| Compound | Space group | Method | Remark | Result | experiment |
|---|---|---|---|---|---|
| Sr2Bi2O5 | Pnma | HSE06 hybrid DFT | - | atomic volume 19.2 Å3/atom | - |
| CdCl2-type NiCl2 | - | B3LYP | it relaxed far from the starting structure | calculated E_g (direct) 4.24 eV | band gap = 4.7 eV (single crystal, 100 K, photoconductivity) |